{"compound": "CuAl2-type CrSb₂", "space_group": "I4/mcm", "system": "spins antiparallel between neighbouring (100) planes", "observed": "CrSb2 (loellingite, Pnnm): density 7.25 g/cm³ (80 K)", "method": "DFT (PBE)", "calculated density [g/cm3]": 8.110, "avg. NN distance rNN [Å]": 2.834}
{"compound": "InGa₂N₃", "space_group": "P3m1", "method": "DFT (PBEsol)", "calculated density [g/cm3]": 6.454, "avg. NN distance rNN [Å]": 1.968, "a [Å]": 3.290, "unit-cell edge length c [Å]": 8.130, "average nearest-neighbor distance at the 4-coordinate N site [Å]": 2.023}
{"compound": "Heusler VFe₂Al", "observed": "a = 5.762 Å (L2_1)", "method": "DFT (PBEsol)", "calculated density [g/cm3]": 7.022, "avg. NN distance rNN [Å]": 2.442, "a [Å]": 5.640, "average nearest-neighbor distance at the 8-coordinate V site [Å]": 2.442}
{"compound": "Pb₄Zn₄S₃Te₅", "space_group": "P3m1", "method": "DFT (PBEsol)", "calculated density [g/cm3]": 6.112, "avg. NN distance rNN [Å]": 2.659, "a [Å]": 4.138, "unit-cell edge length c [Å]": 33.43, "average nearest-neighbor distance at the 4-coordinate Pb site [Å]": 3.046}
{"compound": "Hf₂Nb₃N₅", "space_group": "P6̄m2", "method": "DFT-LDA", "calculated density [g/cm3]": 10.83, "avg. NN distance rNN [Å]": 2.212, "a [Å]": 2.962, "unit-cell edge length c [Å]": 14.24, "average nearest-neighbor distance at the 6-coordinate Hf site [Å]": 2.249}
{"compound": "AlGaP₂", "space_group": "P3m1", "method": "DFT (PBE)", "calculated density [g/cm3]": 3.157, "avg. NN distance rNN [Å]": 2.381, "a [Å]": 3.884, "unit-cell edge length c [Å]": 6.389, "average nearest-neighbor distance at the 4-coordinate Al site [Å]": 2.381}
{"compound": "WRuN2", "space_group": "P63/mmc", "method": "DFT (PBEsol)", "calculated density [g/cm3]": 13.15, "avg. NN distance rNN [Å]": 2.135, "a [Å]": 2.862, "unit-cell edge length c [Å]": 11.14, "average nearest-neighbor distance at the 6-coordinate W site [Å]": 2.108}
{"compound": "Mg₂HgSeTe₂", "space_group": "P3m1", "method": "DFT (PBEsol)", "calculated density [g/cm3]": 5.136, "avg. NN distance rNN [Å]": 2.712, "a [Å]": 4.470, "unit-cell edge length c [Å]": 10.90, "average nearest-neighbor distance at the 4-coordinate Mg site [Å]": 2.729}
{"compound": "RhNi₂Fe₃", "space_group": "P3m1", "method": "DFT (PBEsol)", "calculated density [g/cm3]": 9.265, "avg. NN distance rNN [Å]": 2.424, "a [Å]": 4.022, "unit-cell edge length c [Å]": 4.963, "average nearest-neighbor distance at the 14-coordinate Rh site [Å]": 2.638}
{"compound": "CaCuPbO₄", "space_group": "I4mm", "method": "DFT (PBEsol)", "calculated density [g/cm3]": 7.372, "avg. NN distance rNN [Å]": 2.024, "a [Å]": 3.770, "unit-cell edge length c [Å]": 11.88, "average nearest-neighbor distance at the 9-coordinate Ca site [Å]": 2.569}
{"compound": "Pt3Se2Te4", "space_group": "C2/m", "system": "C2/m order with 44% unlike pairs", "method": "r²SCAN+D3(BJ)", "calculated density [g/cm3]": 9.858, "avg. NN distance rNN [Å]": 2.620, "a [Å]": 12.43, "b-axis lattice constant [Å]": 3.950, "unit-cell edge length c [Å]": 8.626, "conventional unit cell angle β [deg]": 94.31}
{"compound": "ZnSn2GeO4", "space_group": "Cm", "method": "rev-vdW-DF2", "calculated density [g/cm3]": 5.999, "avg. NN distance rNN [Å]": 2.020, "a [Å]": 4.988, "b-axis lattice constant [Å]": 4.518, "unit-cell edge length c [Å]": 10.98, "conventional unit cell angle β [deg]": 100.6}
{"compound": "SiC", "space_group": "Imm2", "observed": "SiC (2H wurtzite, P63mc): density 3.2 g/cm³ (single crystal, X-ray density, X-ray diffraction)", "method": "rev-vdW-DF2", "calculated density [g/cm3]": 2.604, "avg. NN distance rNN [Å]": 1.773, "a [Å]": 2.704, "b-axis lattice constant [Å]": 3.037, "unit-cell edge length c [Å]": 18.68, "mean radius of the first coordination shell around the silicon site [Å]": 1.895}
{"compound": "TiIn2Bi2As", "space_group": "P-6m2", "method": "PBE+D3(BJ)", "remark": "not the ground state", "calculated density [g/cm3]": 6.488, "avg. NN distance rNN [Å]": 2.704, "a [Å]": 4.537, "unit-cell edge length c [Å]": 11.06, "average nearest-neighbor distance at the 3-coordinate Ti site [Å]": 2.620}
{"compound": "PbIn₉", "space_group": "C2", "method": "DFT (PBEsol)", "calculated density [g/cm3]": 7.876, "avg. NN distance rNN [Å]": 3.150, "a [Å]": 9.011, "b-axis lattice constant [Å]": 11.10, "unit-cell edge length c [Å]": 5.425, "conventional unit cell angle β [deg]": 105.4}
{"compound": "PbCdI₄", "space_group": "P4/mmm", "method": "DFT (PBE)", "calculated density [g/cm3]": 5.761, "avg. NN distance rNN [Å]": 3.357, "a [Å]": 5.509, "unit-cell edge length c [Å]": 7.856, "average nearest-neighbor distance at the 10-coordinate I site [Å]": 3.697}
{"compound": "CrRu₃Si₄", "space_group": "R3", "method": "DFT (PBEsol)", "calculated density [g/cm3]": 7.680, "avg. NN distance rNN [Å]": 2.360, "a [Å]": 6.575, "unit-cell edge length c [Å]": 8.101, "average nearest-neighbor distance at the 13-coordinate Ru site [Å]": 2.668}
{"compound": "Sr₃FeN₃", "space_group": "P6₃/m", "method": "DFT (PBEsol)", "calculated density [g/cm3]": 4.648, "avg. NN distance rNN [Å]": 2.115, "a [Å]": 7.525, "unit-cell edge length c [Å]": 5.256, "average nearest-neighbor distance at the 6-coordinate Sr site [Å]": 2.745}
{"compound": "3R-TaSe₂", "space_group": "R3m", "observed": "density 8.6 g/cm³ (3R), a = 3.428 Å (3R)", "method": "PBE+D3(BJ)", "calculated density [g/cm3]": 8.831, "avg. NN distance rNN [Å]": 2.595, "a [Å]": 3.425, "unit-cell edge length c [Å]": 18.82, "average nearest-neighbor distance at the 3-coordinate Se site [Å]": 2.596}
{"compound": "TlAlBi₂", "space_group": "P4/mmm", "method": "DFT (PBEsol)", "calculated density [g/cm3]": 9.792, "avg. NN distance rNN [Å]": 3.339, "a [Å]": 4.721, "unit-cell edge length c [Å]": 4.940, "average nearest-neighbor distance at the 12-coordinate Al site [Å]": 3.391}
{"compound": "NaSn2", "space_group": "Fmmm", "method": "DFT (PBEsol)", "calculated density [g/cm3]": 5.340, "avg. NN distance rNN [Å]": 3.135, "a [Å]": 4.660, "b-axis lattice constant [Å]": 5.208, "unit-cell edge length c [Å]": 13.35, "shortest interatomic distance involving Sn [Å]": 3.046}
{"compound": "cubic LaAlO₃", "observed": "a = 3.816 Å (diffraction); LaAlO3 (pseudocubic perovskite, R-3c): density 6.51 g/cm³ (single crystal, 298 K)", "method": "DFT (PBEsol)", "calculated density [g/cm3]": 6.573, "avg. NN distance rNN [Å]": 2.047, "a [Å]": 3.781, "average nearest-neighbor distance at the 6-coordinate Al site [Å]": 1.890}
{"compound": "Ba2LaCu2InO7", "space_group": "Pmm2", "method": "DFT (PBEsol)", "calculated density [g/cm3]": 6.759, "avg. NN distance rNN [Å]": 2.136, "a [Å]": 3.851, "b-axis lattice constant [Å]": 12.53, "unit-cell edge length c [Å]": 3.908, "average nearest-neighbor distance at the 4-coordinate In site [Å]": 2.121}
{"compound": "Sn₂SbTaO₆", "space_group": "I4/m", "method": "DFT (PBE)", "calculated density [g/cm3]": 7.206, "avg. NN distance rNN [Å]": 2.147, "a [Å]": 5.870, "unit-cell edge length c [Å]": 8.509, "average nearest-neighbor distance at the 4-coordinate Sn site [Å]": 2.585}
{"compound": "W2CoAl5", "space_group": "P4/mmm", "method": "DFT (PBEsol)", "calculated density [g/cm3]": 8.143, "avg. NN distance rNN [Å]": 2.644, "a [Å]": 3.740, "unit-cell edge length c [Å]": 8.187, "average nearest-neighbor distance at the 12-coordinate Co site [Å]": 2.683}
{"compound": "NbMoN₂", "space_group": "R3̄m", "method": "DFT (PBEsol)", "calculated density [g/cm3]": 8.835, "avg. NN distance rNN [Å]": 2.167, "a [Å]": 3.091, "unit-cell edge length c [Å]": 14.78, "average nearest-neighbor distance at the 6-coordinate Nb site [Å]": 2.172}
{"compound": "NbWSe₄", "space_group": "P6̄m2", "method": "rev-vdW-DF2", "calculated density [g/cm3]": 7.722, "avg. NN distance rNN [Å]": 2.576, "a [Å]": 3.374, "unit-cell edge length c [Å]": 12.93, "average nearest-neighbor distance at the 3-coordinate Se site [Å]": 2.576}
{"compound": "NbVO₄", "space_group": "P2/m", "method": "DFT (PBE)", "remark": "not the ground state", "calculated density [g/cm3]": 5.159, "avg. NN distance rNN [Å]": 1.998, "a [Å]": 4.726, "b-axis lattice constant [Å]": 2.995, "unit-cell edge length c [Å]": 4.727, "conventional unit cell angle β [deg]": 90.97}
{"compound": "AgO₂", "space_group": "Fd3̄m", "method": "DFT (PBE)", "calculated density [g/cm3]": 4.910, "avg. NN distance rNN [Å]": 2.106, "a [Å]": 9.113, "average nearest-neighbor distance at the 6-coordinate Ag site [Å]": 2.106}
{"compound": "MgZnO₂", "space_group": "P3m1", "system": "P3m1 atomic arrangement with 33% mixed pairs", "method": "DFT-LDA", "calculated density [g/cm3]": 4.406, "avg. NN distance rNN [Å]": 1.951, "a [Å]": 3.229, "unit-cell edge length c [Å]": 15.23}
{"compound": "InGaAlSb₃", "space_group": "P3m1", "method": "DFT (PBEsol)", "calculated density [g/cm3]": 5.179, "avg. NN distance rNN [Å]": 2.684, "a [Å]": 4.431, "unit-cell edge length c [Å]": 10.88, "average nearest-neighbor distance at the 4-coordinate Sb site [Å]": 2.717}
{"compound": "PtCu₃Al₈", "space_group": "C2", "method": "DFT (PBE)", "calculated density [g/cm3]": 5.433, "avg. NN distance rNN [Å]": 2.534, "a [Å]": 7.761, "b-axis lattice constant [Å]": 6.082, "unit-cell edge length c [Å]": 7.956, "conventional unit cell angle β [deg]": 101.7}